Simulation summary

According to r²SCAN+rVV10 with HSE06 band edges, a vertical SrFI/MoSSe heterostructure of monolayers (remark: this method failed a lab check: barrier for holes) has a valence band step from the top layer to the bottom layer of 1.64 eV.

According to r²SCAN with HSE06 band edges, an OsTa gate electrode on a-SiO₂ (remark: a learned potential made the glass; doubtful) has a p-type SBH of 5.24 eV.

According to HSE06 + spin-orbit coupling, GaP/Al0.3125Ga0.6875P on AlP(001) has a conduction band step from the first layer to the second layer of -0.148 eV, a valence band step from the second layer to the first layer of 0.194 eV, a calculated band gap of the first layer of 2.15 eV and a calculated band gap of the second layer of 2.19 eV.

According to HSE06 + spin-orbit coupling, the ZnSe/Ge heterojunction, strained to ZnSe (110) (remark: this method failed a lab check: barrier for electrons) has a conduction band step from the first layer to the second layer of -0.0528 eV. When the interface of Ge with ZnSe is measured, the conduction band offset is 0.51 eV (in size, average value, amorphous and crystalline Ge, photoemission).

At the r²SCAN+rVV10 level, the V₂AlC(0001) [P6₃/mmc]/CaUO₄(011̄2) [R3̄m] interface (remark: this method failed a lab check: work of separation) shows a work of separation W_sep of 2.96 J/m².

At the DFT-r2SCAN level, a TiZr gate electrode on a-ZrO₂ (remark: a learned potential made the glass) shows a Φm of the separated electrode of 3.47 eV and an unrelaxed work of separation of 4.51 J/m².

According to r²SCAN+rVV10, Fm-3m VN(100) on Pnma NiSi(111) has a work of separation W_sep of 2.13 J/m², a shortest distance across the interface of 1.84 Å and a ΔΦ (film relative to the substrate) of -0.767 eV.

At the DFT-r2SCAN level, C40 Si₂Ta (P6₄22, no. 181) shows a volume per atom of 14.4 Å3/atom. Measurements on Si2Ta (P6422) find a volume of 14.47 Å³/atom (diffraction).

At the r²SCAN+rVV10 level, the RbI(100) [Fm3̄m]/NaBr(100) [Fm3̄m] interface shows a work of separation W_sep of 0.179 J/m², a shortest distance across the interface of 3.26 Å and a dipole-induced potential shift at the interface of -0.289 eV.

At the r²SCAN+rVV10 level, the ZnSe₂(110) [Pa3̄]/HfSiO₄(101) [I4₁/amd] interface shows a work of separation W_sep of 0.592 J/m², a shortest distance across the interface of 2.80 Å and a dipole-induced potential shift at the interface of -0.338 eV.

At the DFT-r2SCAN level, Ba2Cu2O3 (C2/m) shows an enthalpy of formation of -1.83 eV/atom.

According to r²SCAN+rVV10 with HSE06 band edges, Ag(111) [Fm3̄m] on Mg₂Sn(111) [Fm3̄m] (remark: this method failed a lab check: a barrier's change between two metals on one substrate) has an n-type SBH of 0.0478 eV and a p-type SBH of -0.00672 eV.

According to r²SCAN+rVV10, the W(111) [Pm3̄n]/InN(0001)A [P6₃mc] interface (remark: this method failed a lab check: work of separation) has a work of separation W_sep of 4.66 J/m².

According to r²SCAN+rVV10, the PbTiO₃(100) [Pm3̄m]/Cu₂ZnSnS₄(100) [I4̄] interface has a shortest distance across the interface of 2.68 Å.

According to r²SCAN+rVV10, Fd-3m Si(110) on R-3m Sr3V2O8(01-12) has a work of separation W_sep of 1.40 J/m², a shortest distance across the interface of 1.75 Å and a dipole-induced potential shift at the interface of 2.19 eV.

According to r²SCAN+rVV10, the SrWO₄(001) [I4₁/a]/La₂Sn₂O₇(100) [Fd3̄m] interface has a shortest distance across the interface of 2.40 Å.

According to r²SCAN+rVV10 with HSE06 band edges, 1L PdSe₂ contacted by TaS₂ (remark: this method failed a lab check: a barrier's change between two contacts, against spectra) has an n-type SBH of 1.78 eV and a p-type SBH of 0.462 eV.

According to HSE06 + spin-orbit coupling, In0.25Ga0.75As/In0.125Ga0.875As on In0.40625Ga0.59375As(001) has a conduction band step from the first layer to the second layer of 0.0666 eV, a valence band step from the second layer to the first layer of -0.0433 eV, a calculated band gap of the first layer of 0.739 eV and a calculated band gap of the second layer of 0.763 eV.

According to r²SCAN+rVV10 with HSE06 band edges, Fm-3m SrO(100) on P63mc CuI(11-20) has a valence band step from the substrate to the film of -1.45 eV and a conduction band step from the substrate to the film of 0.727 eV.

At the r²SCAN+rVV10 level, the La₂O₃(0001)–Ti(0001) interface shows an interlayer distance at the interface of 1.19 Å.

According to DFT-r2SCAN, Au₃LaY₂ (P2₁/m, no. 11) has a magnetization M of 0.00 μ_B/atom.

At the r²SCAN+rVV10 level, the Cu₃TaS₄(110) [P4̄3m]/Si(110) [Fd3̄m] interface, fit 3 shows a work of separation W_sep of 1.26 J/m², a shortest distance across the interface of 2.21 Å and a dipole-induced potential shift at the interface of -0.461 eV.

At the r²SCAN+rVV10 level, CdSe2O5 (C2/c) shows a B0 of 44 GPa.

According to r²SCAN+rVV10 with HSE06 band edges, Mg(101̄0) [P6₃/mmc] on Cu₂ZnGeS₄(001) [I4̄2m] (remark: this method failed a lab check: a barrier's change between two metals on one substrate) has an n-type SBH of 0.791 eV and a p-type SBH of 0.871 eV.

At the DFT-r2SCAN level, a GaPt gate electrode on a-Al₂O₃ (remark: a learned potential made the glass; this method failed a lab check: effective work function on HfO₂) shows an effective workfunction Φ_eff of 4.33 eV.

At the DFT-r2SCAN level, an Y₃Si₅ contact to Si(110) shows an interface energy of 0.944 J/m².

At the r²SCAN+rVV10 with HSE06 band edges level, a MgAl₂O₄(110) [Fd3̄m]/Sb₂Se₃(100) [Pnma] junction shows a valence band step from the substrate to the film of -2.33 eV and a conduction band step from the substrate to the film of 3.60 eV.

At the r²SCAN+rVV10 with HSE06 band edges level, LiPb(112̄0) [R3̄m] on Mg₂NF(001) [I4₁/amd] (remark: this method failed a lab check: a barrier's change between two metals on one substrate) shows an n-type SBH of 1.57 eV and a p-type SBH of 2.10 eV.

According to r²SCAN+rVV10, the TiSi₂(010) [Cmcm]/Ge₂Sb₂Te₅(0001) [P3̄m1] interface has a shortest distance across the interface of 2.70 Å and a dipole-induced potential shift at the interface of -0.556 eV.

According to r²SCAN+rVV10, the VNi₃(112) [I4/mmm]/Au(111) [Fm3̄m] interface has a work of separation W_sep of 3.35 J/m², a shortest distance across the interface of 2.48 Å and a ΔΦ (film relative to the substrate) of -0.164 eV.

According to r²SCAN+rVV10 with HSE06 band edges, a PtF₄(110) [Fdd2]/WSe₂(0001) [P6₃/mmc] junction has a valence band step from the substrate to the film of -1.16 eV and a conduction band step from the substrate to the film of 0.725 eV.

At the DFT-r2SCAN level, NNi₂ (P4/mmm, no. 123) shows an enthalpy of formation of 0.09 eV/atom.